{"compound": "Ga₃Pt₄MnCa₂", "space_group": "P-4m2", "method": "DFT-r2SCAN", "cell length a [Å]": 4.095, "lattice parameter c [Å]": 11.10}
{"compound": "Ag₈LaTe₆", "space_group": "R-3", "system": "Sb_Ag defect (7-fold site), 1/16 substitution", "method": "mBEEF", "density of states within about 0.4 eV of the Fermi energy [states/eV per atom]": 0.075}
{"compound": "Heusler AlCo₂Ti", "system": "Hf_Co defect, 1/16 substitution", "method": "r2SCAN+rVV10", "remark": "doubtful", "density of states within about 0.4 eV of the Fermi energy [states/eV per atom]": 0.363, "spin polarization near the Fermi level [%]": 65.55, "total spin moment m_s of the cell [μ_B]": 9, "maximum local spin moment [μ_B]": 1.147}
{"compound": "Heusler AlCu₂Ti", "method": "r2SCAN+D3(BJ)-ATM+SOC", "density of states within about 0.4 eV of the Fermi energy [states/eV per atom]": 0.401}
{"compound": "InCuS₂", "space_group": "R3m", "system": "V_S⁰ defect (next to 3 Cu and 1 In), 28-atom host supercell", "method": "DFT-r2SCAN", "mean outward relaxation of the nearest neighbours around the defect [Å]": 0.075, "largest displacement magnitude among host-lattice atoms [Å]": 1.268}
{"compound": "Ga₄Au₃PdY₂", "space_group": "P-4m2", "system": "V_Ga⁰ defect (site 3 of 3), vs. pure elements, 30 atoms/cell", "method": "DFT-PBEsol", "formation enthalpy [eV]": 1.4}
{"compound": "In₂PAs", "space_group": "P4/mmm", "method": "PET-OMAD-S (machine-learned potential)", "mean atomic volume [Å³/atom]": 21}
{"compound": "hexagonal La₂O₃", "space_group": "P-3m1", "system": "Se_O defect (6-fold site), 1/18 substitution", "method": "SCAN+rVV10", "calculated widest gap in the density of states around E_F [eV]": 3.788, "calculated electronic gap between occupied and empty levels [eV]": 3.788, "lab value": "undoped La2O3 (P-3m1): band gap = 6.0 eV (indirect, approximate)"}
{"compound": "BiSb2GaSe6", "space_group": "Cm", "system": "sheet, 2 layers", "method": "r2SCAN+rVV10", "remark": "doubtful", "EA [eV]": 5.1}
{"compound": "AlIn₄ScN₆", "space_group": "C2", "system": "Al_In⁰ defect (site 4 of 4), 36-atom host supercell", "method": "DFT-PBEsol", "calculated widest gap in the density of states around E_F [eV]": 1.094, "calculated electronic gap between occupied and empty levels [eV]": 1.094}
{"compound": "NbTi₃Ge₈", "space_group": "C222", "system": "W_Ti defect (site 2 of 2), 1/6 substitution", "method": "PET-OMat-S (machine-learned potential)", "energy of substitution [eV]": 1.5}
{"compound": "Zn₇MgS₇Se", "space_group": "P3m1", "method": "B1WC", "calculated widest gap in the density of states around E_F [eV]": 2.708, "calculated electronic gap between occupied and empty levels [eV]": 2.708}
{"compound": "(100) SnKBr₃ surface", "space_group": "Cmcm", "system": "8.6 Å thin film", "method": "DFT-HSE06", "remark": "doubtful: it includes the strain energy of another functional's geometry", "surface energy σ [J/m^2]": 0.1}
{"compound": "Zr₃HfSe₄Te₄", "space_group": "Cm", "system": "Sb_Te defect (site 4 of 4), Sb doping level: 6.25%", "method": "r2SCAN+D3(BJ)", "density of states within about 0.4 eV of the Fermi energy [states/eV per atom]": 0.185}
{"compound": "chalcopyrite AgInS2", "space_group": "I-42d", "method": "DFT-r2SCAN", "cell length a [Å]": 5.898, "lattice parameter c [Å]": 11.32, "lab value": "a = 5.879, c = 11.204 Å (single crystal, powder X-ray diffraction)"}
{"compound": "Hf5In3", "space_group": "P4/mmm", "system": "(110) surface, 4.3 Å film", "method": "DFT-r2SCAN", "surface energy σ [J/m^2]": 1.6}